Computed values

Li2TlAsS4 (space group I-42m) (+1.5% biaxial strain in the (100) plane, other dimensions held) was studied in DD-r²SCANH, where its onset of strong absorption (10 per μm) equals 4.259 eV, its reflectance at 589 nm equals 16.13 %, its refractive index at 589 nm equals 2.342, its extinction coefficient at 589 nm equals 0.000, its refractive index at 193 nm equals 2.490 and its extinction coefficient at 193 nm equals 1.414.
Within SevenNet-l3i5 (machine-learned potential), Ag3Se4V (space group Imm2, #44) (remark: doubtful: it relaxed to a cell whose proportions differ from the given one's by over 8%) is found to have a highest zone-centre vibration of the computed cell of 307.0 cm⁻¹ and an energy relative to the P-43m order of 110.5 meV/atom.
Within r2SCAN, SSeZr (space group P-4m2, #115) (+0.5% axial strain in the [100] direction) is found to have a lattice constant c of 10.61 Å, a density of 4.420 g/cm³, a mean distance to the nearest neighbour of 2.601 Å, a shortest distance from Zr to its first shell of neighbours of 2.548 Å, a longest distance from Zr to its first shell of neighbours of 2.726 Å and a mean transverse strain of -0.107 %.
Within HSE06, Co2Cu2In2BiSb (space group P1) (P1 order with 67% unlike pairs) is found to have a density of states within about 0.4 eV of the Fermi level of 0.360 states/eV per atom.
GaNiSe2 (space group P-4m2, #115) (at 6 GPa) was studied in r2SCAN, where its change in volume equals -6.566 %.
Within PBEsol, BeCu2PbTe4 (space group C2) is found to have a density of states within about 0.4 eV of the Fermi level of 0.378 states/eV per atom.
Within PET-OMat-S (machine-learned potential), FeSn3Sr (space group I4mm, #107) is found to have a lowest optical phonon at the zone centre (negative if imaginary) of 59.85 cm⁻¹.
Within r²SCAN+SOC, GdNiPb2 (space group P4/nmm, #129) is found to have a density of states within about 0.2 eV of the Fermi level of 0.638 states/eV per atom, a largest spin moment on one atom of 6.816 μB and a largest orbital moment on one atom, in size of 0.015 μB.
BaCo4P8Sr (space group P4/mmm, #123) (ε_biax = +3% in the (001) plane) was studied in LDA, where its density of states within about 0.4 eV of the Fermi level equals 0.538 states/eV per atom and its mean in-plane stress, positive in tension equals 6.464 GPa.
SrYFe2O5 (space group P4/mmm) was studied in r2SCAN, where its density of states within about 0.2 eV of the Fermi level equals 0.225 states/eV per atom, its spin polarisation near the Fermi level equals -59.75 % and its largest spin moment on one atom equals 3.656 μB.
A freestanding sheet of MoS3SeW (uniaxially strained in-plane by +2%, normal to a shortest lattice vector) was studied in PET-OMat-S (machine-learned potential) (remark: without LO-TO splitting), where its top optical phonon equals 426 cm-1.
CoGeRuZr (space group F-43m, #216) was studied in LDA, where its energy of formation equals -0.46 eV/atom.
CO2 (space group Pbcn) (at 4 GPa) was studied in r²SCAN+D4, where its volume equals 11.5 Å³/atom. In experiments on CO2 (Pa-3) at ambient pressure, the volume is 14.82 Å³/atom (150 K, diffraction).
LaO2 (space group P42/mnm, #136) was studied in PBEsol (remark: doubtful: a missing or small moment may come from starting with too little spin, or none), where its density of states within about 0.2 eV of the Fermi level equals 0.301 states/eV per atom and its energy relative to the C2/m structure equals 435.0 meV/atom.
Al3Ca2MgNi4 (space group P-4m2, #115) (uniaxially strained by +1.6% along [001], zero transverse strain) was studied in PBEsol (remark: doubtful), where its density of states within about 0.2 eV of the Fermi level equals 0.606 states/eV per atom.
rhombohedral Al4C3 (space group R-3m, #166) (+1.2% shear, axes [1-100] and [11-20]) was studied in r2SCAN, where its hole mass (harmonic mean over directions) equals 0.772 m_e, its energy relative to the unstrained cell equals 0.596 meV/atom and its shear stress equals 1.390 GPa.
Within PBEsol, Co4NbTi5 (space group P4/mmm, #123) (remark: doubtful: two programs disagree under PBEsol) is found to have a refractive index at 589 nm of 3.846 and an extinction coefficient at 193 nm of 2.336.
Within SevenNet-l3i5 (machine-learned potential), NO3Sc4 (space group Pm-3m, #221) is found to have a bulk modulus of 185 GPa.
NbO (space group Pm-3m) (+1.5% uniaxial strain along [111], other dimensions held) was studied in PBEsol, where its density of states within about 0.2 eV of the Fermi level equals 0.385 states/eV per atom, its energy relative to the unstrained cell equals 3.326 meV/atom and its uniaxial stress, positive in tension equals 6.011 GPa.
Ca2HfMoO6 (space group Fm-3m, #225) was studied in PBEsol+DMFT, where its largest lasting moment of a d shell in the paramagnet equals 1.455 μB, its largest instantaneous moment of a d shell equals 2.021 μB and its mass enhancement of the quasiparticles equals 2.987.
Ru3Ni7 (space group C2/m) (on the lattice of Fe3Ni7) was studied in HSE06 (remark: doubtful: a control may not isolate what it is meant to, or may not be quite as described), where its density of states within about 0.2 eV of the Fermi level equals 0.831 states/eV per atom.
Si2Ti5Zn (space group I4/mmm, #139) was studied in r2SCAN, where its volume equals 15.2 Å³/atom.
Mn2Mo3Ni3Pt2 (space group P4/mmm, #123) (ε_biax = +1% in the (110) plane) was studied in PBEsol, where its theoretical band gap equals 0.00 eV.
Within r2SCAN, Lu3FeO6 (space group Cmc21) is found to have a density of 8.902 g/cm³, a mean distance to the nearest neighbour of 2.030 Å, a lattice constant a of 8.685 Å, a lattice constant b of 10.86 Å, a lattice constant c of 5.354 Å and a mean distance from the Lu site to its 7 nearest neighbours of 2.303 Å.
AgCu2Fe (space group I-4m2, #119) was studied in MACE-MPA-0 (machine-learned potential), where its energy of formation equals 0.28 eV/atom.
Be2CdSnTe4 (space group C2, #5) was studied in PET-MAD-S 1.6 (machine-learned potential), where its shear modulus (Hill average) equals 14.77 GPa, its Young's modulus (Hill average) equals 38.71 GPa, its Poisson's ratio (Hill average) equals 0.311, its longitudinal speed of sound in a polycrystal equals 3.142 km/s, its transverse speed of sound in a polycrystal equals 1.647 km/s and its elastic Debye temperature equals 178.6 K.
CoRh3Ru4 (space group Pm, #6) was studied in MACE-MPA-0 (machine-learned potential), where its bulk modulus equals 300 GPa.
AgCo2Ni (space group P4/mmm, #123) was studied in PBEsol, where its net moment equals 1.00 μB/atom.
BrCl5K2Te (space group I4mm, #107) (uniaxially strained by +2.4% along [100], zero transverse strain) was studied in HSE06 (remark: doubtful: this method may have relaxed the cell to another structure than the given one), where its theoretical band gap equals 3.16 eV.
AsLiSSe (space group Cm, #8) (ε_biax = -0.5% in the (100) plane) was studied in r2SCAN, where its median energy of the optical transitions equals 1.309 eV.
Within PBEsol+D3(BJ), P3RbZn4 (space group R-3m, #166) is found to have an energy of formation of -0.21 eV/atom.
Within HSE06, BeMg2SeTe4Zn2 (space group Cm, #8) is found to have a theoretical band gap of 2.27 eV.